Computed values

crystal; space group; case; lab value; method; remark; result
CdS; P6₃mc; -; CdS (F-43m): volume 24.81 Å³/atom (diffraction); SevenNet-l3i5 (machine-learned potential); -; volume 26.2 Å³/atom
cubic BaMoO₃; -; -3% [111] uniaxial strain, lateral dimensions fixed; -; r²SCAN; without LO-TO splitting; highest zone-center phonon 583 cm-1